{"compound": "C14H12O5", "space_group": "P-1, No. 2", "method": "r2SCAN+rVV10", "volume [Å^3/atom]": 9.1}
{"compound": "ordered Rb0.8K0.2F", "space_group": "I4/m, No. 87", "method": "r²SCAN", "volume [Å^3/atom]": 21.7}
{"compound": "PdAu6", "space_group": "P4/mmm, No. 123", "method": "r²SCAN", "volume [Å^3/atom]": 18.4}
{"compound": "Hf4AlSnN2", "space_group": "P-6m2, No. 187", "method": "r²SCAN", "volume [Å^3/atom]": 16.1}
{"compound": "SrCuScSe3", "space_group": "Cmcm, No. 63", "method": "r²SCAN", "volume [Å^3/atom]": 22.7}
{"compound": "ordered Ba0.2Sr0.8", "space_group": "C2/m, No. 12", "method": "r²SCAN", "volume [Å^3/atom]": 58.2}
{"compound": "Y3BiO6", "space_group": "Cmc2_1, No. 36", "method": "r²SCAN", "volume [Å^3/atom]": 14.4}
{"compound": "Sr2MgSi2O7", "space_group": "P2_1/c, No. 14", "method": "r²SCAN", "volume [Å^3/atom]": 13.6, "lab value": "Sr2MgSi2O7 (P-421m): volume 13.81 Å³/atom (293 K, diffraction)"}
{"compound": "ZnSnBiSb", "space_group": "R3m, No. 160", "method": "r2SCAN+rVV10", "volume [Å^3/atom]": 32.5}
{"compound": "Ir2TiSn", "space_group": "I4/mmm", "method": "r²SCAN", "volume [Å^3/atom]": 15.7}
{"compound": "Rb2Y2TiSe6", "space_group": "C2/m, No. 12", "method": "r2SCAN+rVV10", "volume [Å^3/atom]": 30.3}
{"compound": "Ba2ScInTe5", "space_group": "Cmc2_1, No. 36", "method": "r2SCAN+rVV10", "volume [Å^3/atom]": 35.2}
{"compound": "Ti3Ni4Zn2", "space_group": "P-3m1, No. 164", "method": "r²SCAN", "volume [Å^3/atom]": 12.7}
{"compound": "CaLaTe2", "space_group": "P6_3/mmc, No. 194", "method": "r2SCAN+rVV10", "volume [Å^3/atom]": 32.9}
{"compound": "PbNiOsO6", "space_group": "P312, No. 149", "method": "r2SCAN+U", "volume [Å^3/atom]": 13.1}
{"compound": "CsNaAu", "space_group": "I4/mmm, No. 139", "method": "r²SCAN", "volume [Å^3/atom]": 38.0}
{"compound": "MgNiMoO(PO4)2", "space_group": "Pnma, No. 62", "method": "r2SCAN+U", "volume [Å^3/atom]": 11.9}
{"compound": "FeRuIrSi", "space_group": "F-43m, No. 216", "method": "r²SCAN", "volume [Å^3/atom]": 12.9}
{"compound": "ZrTiAu2Ge4", "space_group": "P4mm, No. 99", "method": "r²SCAN", "volume [Å^3/atom]": 17.4}
{"compound": "Sc4AgZnAl2", "space_group": "R-3m", "method": "r²SCAN", "volume [Å^3/atom]": 19.5}
{"compound": "Fr2UCl6", "space_group": "P-3m1, No. 164", "method": "r2SCAN+U", "volume [Å^3/atom]": 34.7}
{"compound": "Y3Pd4Sn4", "space_group": "Immm, No. 71", "method": "r²SCAN", "volume [Å^3/atom]": 21.8}
{"compound": "SrGa3CmO7", "space_group": "Cmm2, No. 35", "method": "r²SCAN", "volume [Å^3/atom]": 14.1}
{"compound": "Ba2PdAg", "space_group": "P2_1/m, No. 11", "method": "r²SCAN", "volume [Å^3/atom]": 33.4}